First-principles data

Q: What does HISS give for calcium copper germanide (CaCuGe) [P6<sub>3</sub>/mmc] (remark: doubtful: it relaxed to a cell whose proportions differ from the given one's by over 8%)?
A: The cell volume per atom is 21 Å^3/atom.
Measurements on CaCuGe (Pna21) find a volume of 19.46 Å³/atom (diffraction).

Task: estimate the DFT (PBEsol) result for cobalt manganese nickel boride (Co<sub>4</sub>Mn<sub>3</sub>NiB<sub>4</sub>) [Amm2].
Answer: total magnetic moment per atom 0.7 μ_B/atom

Task: estimate the HSE12 result for BiSbSeTe<sub>2</sub> [P2/m] (uniaxial [010] strain of +0.75%).
Answer: calculated lowest direct band-gap energy E<sub>dir</sub> 0.615 eV

Task: estimate the MACE-MPA-0 (machine-learned potential) result for FePdAl<sub>2</sub> intermetallic [P4/mmm].
Answer: incompressibility 176 GPa

Q: What does r2SCAN+D3(BJ) give for calcium aluminum tantalum oxide (Ca<sub>2</sub>AlTaO<sub>6</sub>) [Fm-3m]?
A: The cell volume per atom is 11 Å^3/atom.

Task: estimate the HSEsol result for BaPbCdO2Br2 [Cm].
Answer: cell volume per atom 24 Å^3/atom

Task: estimate the SCAN result for cobalt platinum silicide (CoPt<sub>2</sub>Si<sub>6</sub>) [P-3m1].
Answer: cell volume per atom 14 Å^3/atom

Q: What does evGW0@r2SCAN give for InAl<sub>3</sub>P<sub>3</sub>Sb [Pmm2] (cell parameters taken from GaAl<sub>3</sub>P<sub>3</sub>Sb)?
A: The calculated lowest direct band-gap energy E<sub>dir</sub> is 1.722 eV.

Task: estimate the GFN1-xTB (tight binding) result for zinc-blende InP.
Answer: cell volume per atom 27 Å^3/atom
In the lab, it shows a volume of 25.41 Å³/atom (diffraction).

Task: estimate the DFT (PBEsol) result for WNi<sub>3</sub>Cu<sub>2</sub> intermetallic [P4/mmm].
Answer: bulk resistivity at room temperature 13 μΩ·cm

Task: estimate the PET-MAD-S 1.6 (machine-learned potential) result for Na4InI5 [Immm].
Answer: incompressibility 17 GPa

Task: estimate the SevenNet-l3i5 (machine-learned potential) result for HfCuGeSi [P4/nmm].
Answer: incompressibility 126 GPa

Task: estimate the PBEsol+DMFT result for L21 TiCo<sub>2</sub>Ge ((110)-plane biaxial strain: +2%).
Answer: calculated E<sub>gap</sub> 0.0 eV

Q: What does HISS give for MoSbBi [I4/mmm]?
A: The calculated E<sub>gap</sub> is 0.0 eV.

Task: estimate the DFT (PBEsol) result for GeSi<sub>3</sub>C<sub>4</sub> [P-4m2] (uniaxial [001] strain of +1.5%).
Answer: cell volume per atom 11 Å^3/atom

Task: estimate the BLYP result for iridium platinum silicide (IrPtSi) [F-43m].
Answer: frequency of the lowest Γ-point optical mode (negative values denote imaginary frequencies) 165.4 1/cm

Q: What does DFT (r2SCAN) give for potassium indium bromide (K<sub>2</sub>InBr<sub>5</sub>) [C2]?
A: The ε<sub>s</sub> is 5.

Q: What does hybrid DFT (HSE06) give for Sc3NiGa2Al3 [P-62m]?
A: The calculated E<sub>gap</sub> is 0.0 eV.

Task: estimate the r2SCAN+rVV10 result for Cu<sub>3</sub>As<sub>2</sub>O<sub>8</sub> [P-1] (remark: not the ground state; doubtful: it includes the strain energy of another functional's geometry).
Answer: formation energy per atom -1.1 eV per atom
As measured, Cu3As2O8 (P21/c) has a formation enthalpy of -1522.6 kJ/mol (298 K).

Q: What does hybrid DFT (HSE06) give for AgInTe2 [I-42d] (at 1 GPa) (remark: without LO-TO splitting)?
A: The highest Γ-point phonon frequency is 171 1/cm.
In the lab, AgInTe2 (I-42d) at ambient pressure shows a highest zone-centre phonon of 168 cm⁻¹ (far-infrared reflectivity).

Q: What does DFT (PBEsol) give for Cu<sub>2</sub>CdGeSeTe<sub>3</sub> [Cm] ((001)-plane biaxial strain: +0.75%)?
A: The cell volume per atom is 27 Å^3/atom.

Q: What does DFT (r2SCAN) give for CdMoN2 [P63/mmc] (remark: without LO-TO splitting)?
A: The highest Γ-point phonon frequency is 674 1/cm.

Q: What does optPBE-vdW give for Sc<sub>2</sub>Pt<sub>2</sub>Ni<sub>2</sub>ZnIn [P-4m2]?
A: The formation energy per atom is -0.7 eV per atom.

Task: estimate the r2SCAN+SOC result for manganese silicide (Mn<sub>3</sub>Si) [P4/mmm] (remark: doubtful: the cells may be in different spin or electronic states, so their differences needn't come from the stated change).
Answer: maximum atom-resolved spin moment 2.445 μ_B
In experiments on Mn3Si (Heusler type, Fm-3m), the ordered moment is 0.2 μB (for Mn, Mn II site, approximate).